First-principles data

Ga$_{5}$In$_{2}$P$_{7}$ (Imm2, orthorhombic), neutral In-site vacancy (VIn), 28 atoms per supercell by PBEsol (remark: doubtful) -> total spin magnetic moment of the cell 0.186 Bohr magnetons, maximum site-projected spin moment 0.070 Bohr magnetons
ZnGeN2 (R3m), (11-20) surface, 4.8 Å film by PBEsol (remark: doubtful: it includes the strain energy of another functional's geometry) -> surface energy 1.45 J/m^2
TaVTe4Se4 (P2) by PBE -> DOS within ~0.4 eV of E$_{F}$ 0.339 states/eV per atom, spin polarisation of the electronic states near the Fermi level 5.78 %, maximum site-projected spin moment 0.493 Bohr magnetons, alloy formation enthalpy from the P422 parent compounds TaVTe$_{8}$ and TaVSe$_{8}$ -7.841 meV atom⁻¹
Ga$_{3}$Pd$_{7}$ (C2/m, monoclinic) by PBE -> unit-cell parameter a 13.76 Å, b-axis lattice constant 4.109 Å, lattice parameter c 5.528 Å, calculated density 10.50 g/cm^3, average nearest-neighbour interatomic distance 2.566 Å, cell angle beta (conventional cell) 105.1 deg; vs observed: a = 13.595, b = 4.055, c = 5.443 Å (powder XRD, on the paper's own axes)
Li$_{2}$NbO$_{6}$Ta (R3, rhombohedral), neutral Ta-site vacancy (VTa), 40 atoms per supercell by RPBE (remark: doubtful) -> total spin magnetic moment of the cell 5 Bohr magnetons
La4CrWO12 (Amm2) by PET-MAD-S 1.6 (machine-learned potential) -> V/N 16.1 A^3/atom
tungsten sulfide selenide (WSeS) (C2/m, monoclinic), two-dimensional structure, number of layers: 1 by HSE06@PBE -> conduction band minimum below the vacuum level 3.26 eV
titanium orthosilicate (TiSiO$_{4}$) (Cmmm, orthorhombic), (010) slab, film 6.2 angstroms in thickness by MACE-MPA-0+D3(BJ) (machine-learned potential) -> surface energy 0.99 J/m^2